Simulation summary

A neutral Ti monovacancy (4-fold site) in rhombohedral C₅Ti₈ in R3̄m (26-site supercell) was studied in r2SCAN meta-GGA, where its N(E) within ~0.4 eV of E_F equals 0.560 states/eV per atom.

Within GGA-PBE, a neutral O monovacancy (next to 1 Si) in monoclinic GeO₈SiZr₂ in C2 (24-site supercell) is found to have a calculated maximum bandgap in the neighbourhood of the Fermi energy of 2.042 eV and a calculated HOMO-LUMO gap of 2.042 eV.

monoclinic Ag₃AuIn in Cm was studied in GGA-PBEsol, where its N(E) within ~0.4 eV of E_F equals 0.289 states/eV per atom.

A neutral Te monovacancy (site 4 of 4) in a sheet of BiSbSeTe₂ (20-atom supercell, referenced to the pure elements) was studied in r2SCAN meta-GGA, where its E_f equals 1.31 eV.

A (112̄0)-oriented surface of hexagonal Bi₂Li₃Na₃ in P6̄m2 (d_slab = 5.2 Å) was studied in GGA-PBE, where its average distance from each atom to its closest neighbor equals 2.925 Å, its geometric slab thickness excluding atomic radii equals 3.341 Å and its minimum distance between any two atoms equals 2.719 Å.

Within rev-vdW-DF2, PbBr2 in Pnma is found to have a cell parameter a of 7.521 Å, a b-axis length of 4.449 Å, a length of lattice vector c of 12.99 Å, a volumetric mass density of 5.607 g/cm³, an average distance from each atom to its closest neighbor of 3.046 Å and an average spacing between adjacent layers of 6.497 Å. In experiments on PbBr2 (orthorhombic, Pnma), the density is 6.69 g/cm³ (298 K).

α-cristobalite germanium dioxide in P4₁2₁2 was studied in GGA-PBE, where its low-frequency dielectric constant equals 5.7. In experiments on GeO2 (P42/mnm), the static permittivity is 14.5 (single crystal, in the basal plane, infrared reflectance).

Within GGA-PBEsol, tetragonal As₂FeNa₂Zn in P4̄m2 (remark: not the ground state) is found to have a N(E) within ~0.4 eV of E_F of 0.621 states/eV per atom, a near-E_F spin polarization of -62.09 % and a largest local magnetic moment (spin contribution) of 2.607 Bohr magnetons.

P substituting for O (next to 2 Nb) in ZrNbO4 in P-4m2 (1 in 16) was studied in GGA-PBE, where its N(E) within ~0.4 eV of E_F equals 0.279 states/eV per atom.

A (110)-oriented surface of rutile magnesium fluoride in P4₂/mnm (d_slab = 6.5 Å) was studied in GGA-PBEsol, where its CBM depth below vacuum equals 3.12 eV.

Within GGA-PBE, tetragonal Nb₂O₆PbSr in I4̄2m is found to have a N(E) within ~0.2 eV of E_F of 0.330 states/eV per atom.

Within GGA-PBE, In substituting for Sn in CdSnO3 in R32 (1 in 6) is found to have a largest local magnetic moment (spin contribution) of 0.102 Bohr magnetons.

A film, in (110) orientation, of CeHfN₂ (~7 Å slab cut parallel to {100} of the cubic parent structure, with Lu occupying the outermost Ce sites) was studied in GGA-PBEsol, where its average distance from each atom to its closest neighbor equals 2.261 Å, its thickness between the outermost atoms equals 4.773 Å and its distance from a substituent to the closest unsubstituted atom of the slab equals 2.309 Å.

Within HSE06@PBE, monoclinic Al₆BGa₄InSb₁₂ in Cm is found to have a calculated band gap E_g of 1.35 eV.

The (010) surface of orthorhombic PtSi in Pnma (7.2 Å film) was studied in DFT-LDA, where its vacuum work function equals 5.12 eV. In the lab, PtSi (Pnma) shows a work function of 5.4 eV (approximate mid-value of reported values).

Within HSE06 hybrid DFT, trirutile cobalt tantalate is found to have a calculated band gap E_g of 3.83 eV. Experiment gives it an optical gap of 3.22 eV (taking the gap as direct, at an unstated temperature, by diffuse reflectance, on a powder).

Within rSCAN, the (001) surface of AgTcO4 in I41/a (11.1 Å film) (remark: doubtful: it includes the strain energy of another functional's geometry) is found to have a surface energy of 0.20 J m-2.

Neutral Se on the Mg site in a sheet of MgNSe₃ (30-site supercell) was studied in GGA-PBEsol, where its thickness between the outermost atoms equals 3.548 Å, its average outward displacement of the defect's nearest neighbors equals 0.096 Å and its largest displacement of a host atom equals 0.224 Å.

N substituting for C in TaSiC2 in P-4m2 (1 in 16) was studied in GGA-PBE, where its N(E) within ~0.4 eV of E_F equals 0.475 states/eV per atom.

A Sb dopant on a Se site in rhombohedral Cd₂SSe in R3m (25% Sb substitution) was studied in GGA-PBEsol, where its cell parameter a equals 4.190 Å, its length of lattice vector c equals 21.18 Å, its average nearest-neighbor distance at the 4-coordinate dopant site equals 2.703 Å and its change in average atomic volume equals 2.205 %.

Within rigid-ion Morse (force field), tetragonal MgO₅SiZn₂ in P4/nmm is found to have a volume per atom of 10.5 A^3/atom.

Within PBEsol+D3(BJ), rhombohedral antimony (remark: doubtful) is found to have a N(E) within ~0.2 eV of E_F of 0.062 states/eV per atom.

Within GGA-PBE, a Ga dopant on a Sn site in rhombohedral CaF₆Sn in R3̄ (1 of 4 replaced) is found to have a cell parameter a of 5.898 Å, a length of lattice vector c of 14.72 Å, an average nearest-neighbor distance at the 6-coordinate dopant site of 1.919 Å and a change in average atomic volume of -0.451 %.

Within PET-MAD-S 1.6+D3(BJ) (machine-learned potential), 4H-germanium is found to have a volume per atom of 22.7 A^3/atom. Experiment gives Ge (Fd-3m) a volume of 22.63 Å³/atom (298 K, diffraction).